First-principles data

Q: What does rVV10 give for HfSeTe [P3m1, #156] (at 1.5 gigapascals)?
A: The electronic density of states near the Fermi level (within about 0.2 eV) is 0.247 states/eV per atom.

Q: What does DFT (PBEsol) give for Fr2CuF5 [P4/mmm, #123]?
A: The electronic density of states near the Fermi level (within about 0.2 eV) is 0.471 states/eV per atom, the spin polarisation in the vicinity of the Fermi level is 80.27 % and the highest spin magnetic moment among all atomic sites is 0.525 μ_B.

Task: estimate the r2SCAN+D3(BJ)-ATM result for Si5C3 [R3m, #160] (+2% strain along [0001], no Poisson relaxation).
Answer: electronic density of states near the Fermi level (within about 0.2 eV) 0.161 states/eV per atom, strain energy Es 7.007 meV/atom and σ (uniaxial, tension positive) 8.784 GPa

Q: What does r2SCAN+rVV10 give for IrCd2 [Fm-3m, #225]?
A: The electronic density of states near the Fermi level (within about 0.2 eV) is 0.395 states/eV per atom, the mean magnitude of the group velocity on the Fermi surface is 6.535 10⁵ m/s, the Drude plasma energy ħω_p averaged over directions is 5.171 eV and the ρ0λ averaged over transport directions is 14.68 10⁻¹⁶ Ω m².

Q: What does HSE06 hybrid DFT give for BaSrRhGe [R3m]?
A: The electronic density of states near the Fermi level (within about 0.2 eV) is 0.944 states/eV per atom and the mean magnitude of the group velocity on the Fermi surface is 2.644 10⁵ m/s.

Task: estimate the vdW-DF2 result for YCuAl [C2/m, #12] (keeping the YCuZn lattice).
Answer: electronic density of states near the Fermi level (within about 0.2 eV) 0.643 states/eV per atom

Task: estimate the optB86b-vdW result for MnCo3Ga4 [P4/mmm].
Answer: electronic density of states near the Fermi level (within about 0.2 eV) 0.446 states/eV per atom, spin polarisation in the vicinity of the Fermi level -1.29 % and highest spin magnetic moment among all atomic sites 2.356 μ_B

Q: What does r2SCAN meta-GGA give for TaNbMo8 [Cmmm, #65] (under biaxial strain of +2% in the (001) plane) (remark: doubtful)?
A: The electronic density of states near the Fermi level (within about 0.2 eV) is 0.461 states/eV per atom and the strain energy Es is 13.99 meV/atom.

Task: estimate the r2SCAN+SOC result for PdNi2Al [P4/mmm, #123] (under uniaxial strain of -1.5% in the [001] direction).
Answer: electronic density of states near the Fermi level (within about 0.2 eV) 0.617 states/eV per atom, highest spin magnetic moment among all atomic sites 0.420 μ_B and largest magnitude of the atomic orbital moment μL 0.027 μ_B

Q: What does HSE12s give for Nb5Cr [Cmmm]?
A: The electronic density of states near the Fermi level (within about 0.2 eV) is 0.982 states/eV per atom.

Q: What does DFT-LDA give for Ti2SiAsTe2 [P-4m2, #115]?
A: The electronic density of states near the Fermi level (within about 0.2 eV) is 0.373 states/eV per atom.

Q: What does DFT (PBEsol) give for MgCeSn [I4/mmm, #139]?
A: The electronic density of states near the Fermi level (within about 0.2 eV) is 2.813 states/eV per atom, the spin polarisation in the vicinity of the Fermi level is 75.52 % and the highest spin magnetic moment among all atomic sites is 0.745 μ_B.
When MgCeSn (Pnma) is measured, the ordered moment is 1.45 μB (for Ce, 2 K, neutron powder diffraction).